According to r2SCAN+rVV10, In1 S6 Sc1 Zr2 in P6₃/mcm, No. 193 has a density of 3.36 g/cm³ and a cohesive energy of 5.39 eV/atom. According to DFT (r2SCAN), Li5Mg3MoO8F in R3 has a density of 3.56 g/cm³, an energy above competing phases of 54 meV/atom and a cohesive energy of 4.91 eV/atom. According to DFT (r2SCAN), Al3 C1 Hf5 in P6₃/mcm, No. 193 has a volume of 18.0 Å³ per atom. According to a Pourbaix diagram (r2SCAN+U, with tabulated energies of ions and oxides), HgCo3O6 in C2/m has a largest share of its atoms other than O and H that dissolve or leave as gas at pH 14 from 0.6 to 1.5 V of 75 %, a volume of the solids with oxygen that it turns into where it is least stable at pH 14 from 0.6 to 1.5 V, over its own of 0.0 and a largest driving force to decompose in water at pH 14 from 0.6 to 1.5 V of 0.27 eV per atom. According to r2SCAN+rVV10, Cu1 La2 S5 Sb1 in Ima2, No. 46 has a net moment of 0.00 μB per atom. At the hybrid DFT (HSE06) level, Sr2BN2H in R-3m shows a calculated least direct gap of 4.06 eV. According to DFT (r2SCAN), As2 La2 Mg1 in P4/mbm, No. 127 has an energy of formation of -1.33 eV per atom. According to DFT (r2SCAN), Ag2 Ni1 O2 Se2 Sr2 in I4/mmm, No. 139 has a largest atomic moment of 1.52 μB, a magnetisation of 0.00 T and a lead of parallel spins over the best other order of -101 meV per magnetic atom. According to r2SCAN+rVV10, Cs1 H1 Lu2 O4 in I4mm, No. 107 has an energy of formation of -2.83 eV per atom. At the DFT (r2SCAN) level, Ce1 Mg1 Ni4 in F4̄3m, No. 216 shows an energy of formation of -0.33 eV per atom. At the DFT (r2SCAN) level, Ir1 W3 in P6₃/mmc, No. 194 shows a density of 19.92 g/cm³, an energy above competing phases of 324 meV/atom, a cohesive energy of 7.58 eV/atom and a states at Fermi level of 1.13 per eV per atom. At the HSE06+D3 level, Ga1 I4 Li1 in P2₁/c, No. 14 shows a volume of 33.8 Å³ per atom. At the r2SCAN+rVV10 level, K2 O11 V4 in C2/m, No. 12 shows a density of 3.43 g/cm³, an energy above competing phases of 18 meV/atom and a cohesive energy of 5.66 eV/atom. At the DFT (r2SCAN) level, Lu4Hf3O12 in R3 shows a density of 9.99 g/cm³, an energy above competing phases of 23 meV/atom and a cohesive energy of 7.54 eV/atom. According to DFT (r2SCAN), Mg3 Tm1 in Fm3̄m, No. 225 has a density of Tm d states at the Fermi level of 1.06 per eV per Tm atom. According to hybrid DFT (HSE06), Cs2Ag2ZrTe4 in C222 has an energy of formation of -0.95 eV per atom. At the the Bethe-Salpeter equation (on r2SCAN's bands) level, Cl4 I6 O7 S2 in P1, No. 1 (gap: HSE06) shows a binding energy of the lowest singlet exciton by the Bethe-Salpeter equation of 1.340 eV, a height of the first bright exciton above the lowest singlet of 738 meV, a total oscillator strength of the first bright exciton of 0.37 per nm³, a best-polarised oscillator strength of the first bright exciton of 1.1 per nm³ and a height of the lowest singlet exciton above the lowest triplet of 570.9 meV. At the DFT (r2SCAN) level, Ba1 Be1 O2 in Cmce, No. 64 shows a shear modulus of 38 GPa and a Young's modulus of 101 GPa. According to r2SCAN+D4, C₅H₁₀PN in Cm, No. 8 has an energy of formation of -0.08 eV per atom. According to DFT (r2SCAN), Ge1 Li1 Lu1 O4 in Imma, No. 74 has a net moment of 0.00 μB per atom. At the DFT (r2SCAN) level, Sn1 Ti2 in P6₃/mmc, No. 194 shows a bulk modulus of 122 GPa. According to r2SCAN+U, F6 Mn1 Rb1 in P1̄, No. 2 has a density of 3.58 g/cm³ and an energy above competing phases of 49 meV/atom. At the DFT (PBE) level, CsRbAu2 in I-42d shows a net moment of 0.00 μB per atom. At the r2SCAN+rVV10 level, Cl3 Cs1 Ti1 in P6₃/mmc, No. 194 shows a largest atomic moment of 1.35 μB and a magnetisation of 0.00 T. According to r2SCAN+rVV10, As4 Cd1 Pa2 in I4̄2d, No. 122 has an energy of formation of -0.77 eV per atom. According to DFT (r2SCAN), Al3 Fe1 Ir4 in Im3̄m, No. 229 has a largest atomic moment of 3.35 μB, a magnetisation of 0.00 T, a size of the spin polarisation at Fermi level of 0.0 % and a lead of parallel spins over the best other order of -111 meV per magnetic atom. According to hybrid DFT (HSE06), O5 Ra3 Si1 in I4/mcm, No. 140 has a calculated band gap of 4.59 eV. According to DFT (PBE), Al9 Pd8 Sr2 in R3̄m, No. 166 has a net moment of 0.00 μB per atom. At the DFT (r2SCAN) level, Sb2 Sm1 Te1 in Cmcm, No. 63 shows an energy of formation of -0.84 eV per atom. At the r2SCANh level, Ba1 Cu1 Sb1 in P6₃/mmc, No. 194 shows a calculated least direct gap of 0.86 eV and a density of 6.10 g/cm³. At the r2SCAN+U level, Fe3 O6 V1 in P1, No. 1 shows a volume of 11.1 Å³ per atom. As measured, B1 Li3 N2 (P42/mnm) has a formation enthalpy of -534 kJ/mol (give or take 0.029). At the r2SCANh level, B1 Li3 N2 in C2/m, No. 12 shows an energy of formation of -0.94 eV per atom.